Calculated properties

LDA gives MoW3S8 (space group Imm2) (-1% biaxial strain in the (010) plane) (remark: doubtful) a CBM effective mass of 0.47 m₀.
PET-OMat-S (machine-learned potential) predicts that Li2MnN2 (space group P-3m1) (+1.5% uniaxial strain along [1-100], other dimensions held) has an elastic strain energy of 2.031 meV/atom and a uniaxial stress σ (positive in tension) of 5.060 GPa.
WC gives tetragonal BeLiAs (space group P4/nmm, No. 129) (uniaxial strain ε = -1% along [100]) a computed energy band gap of 1.03 eV.
GW (G₀W₀@PBE) gives trigonal HgPb2S2Se (space group P3m1, No. 156) a computed energy band gap of 0.60 eV.
TPSS gives rhombohedral AlGaNP (space group R3m, No. 160) a computed energy band gap of 0.00 eV.
GGA-PBEsol gives cubic zinc sulfide ([110], [001] shear strain component = +3%) an elastic strain energy of 2.630 meV/atom and a shear stress σs of 1.465 GPa.
LDA gives trigonal Hf3SnO8 (space group P3m1, No. 156) a computed lowest direct band-gap energy E_dir of 3.874 eV.
GGA-PBEsol predicts that Be2Zn3S3Se2 (space group R3m) has a harmonic mean of the directional hole effective masses of 0.450 m₀.
GGA-PBEsol predicts that MgO (magnesium oxide) has a volume of 9.4 A^3/atom. In the lab, it shows a volume of 9.34 Å³/atom (296 K, diffraction).
LDA gives rhombohedral GeSi4C5 (space group R3m, No. 160) (under biaxial strain of +3% in the (0001) plane) a CBM effective mass of 0.32 m₀.
PET-OMat-S (machine-learned potential) gives trigonal CrMoW2N4 (space group P3m1, No. 156) an elastic constant C44 of 165.4 GPa, a Poisson's ratio from the Hill-averaged bulk and shear moduli of 0.254, a polycrystalline longitudinal elastic wave velocity vl of 6.710 km/s, a transverse wave speed cT in a polycrystalline solid of 3.853 km/s and a θD^el of 595.0 K.
GGA-PBE gives tetragonal CoSn2 (space group I4/mcm, No. 140) a computed energy band gap of 0.00 eV.
PW91 gives a 2D form of SnTi2ZrS8 (ε_biax = +2% in plane) a conduction band minimum below the vacuum level of 5.89 eV.
LDA predicts that hexagonal PbHgOs4 (space group P-6m2, No. 187) (remark: doubtful: it includes the strain energy of another functional's geometry) has a ΔEf of 1.19 eV/atom.
HSE06@PBE predicts that hexagonal AlInO3 (space group P63/mmc, No. 194) (under biaxial strain of +1% in the (0001) plane) has a computed energy band gap of 3.88 eV.
LDA predicts that In2SeS (space group R3m) has a computed lowest direct band-gap energy E_dir of 0.359 eV.
GGA-PBE gives galena (PbS) (space group Fm-3m) a Poisson's ratio from the Hill-averaged bulk and shear moduli of 0.260, a polycrystalline longitudinal elastic wave velocity vl of 3.571 km/s, a transverse wave speed cT in a polycrystalline solid of 2.034 km/s and a θD^el of 224.0 K. Measurements on it find a Poisson's ratio of 0.28 (galena, isotropic mean value for mineral), a longitudinal speed of sound of 3.65 km/s (from the elastic moduli and density), a transverse speed of sound of 1840 m/s (cubic, 298 K) and a Debye temperature of 229 K (rock salt, 300 K).
PET-OMat-S (machine-learned potential) gives Ge3Si3N8 (space group R3) a GH of 122.3 GPa, a modulus of elasticity (Hill average) of 308.9 GPa, an elastic constant C11 of 405.4 GPa, an elastic constant C12 of 133.4 GPa, an elastic constant C13 of 108.2 GPa and an elastic constant C33 of 440.6 GPa.
GGA-PBE predicts that Hf2NbVGa12 (space group P4mm) has a ΔEf of -0.26 eV/atom.
GGA-PBE predicts that trigonal GaInScN3 (space group P3m1, No. 156) (uniaxial strain ε = +0.75% along [1-100]) (remark: doubtful) has a mean high-frequency relative permittivity of 7.546 and a n∞ (orientational average) of 2.747.
GGA-PBE gives orthorhombic VTiO4 (space group Pmn21, No. 31) a volume of 11.5 A^3/atom.
r²SCAN gives a 2D form of ZrTe2I2 a lowest optical-branch frequency at the BZ center (negative for an imaginary mode) of 40.01 cm^-1.
GGA-PBE gives a 2D form of GaTe (gallium telluride) an average in-plane Young's modulus of the sheet of 54.24 N/m.
SevenNet-0 (machine-learned potential) gives CuSbSe2 (space group R-3m) a volume of 21.8 A^3/atom.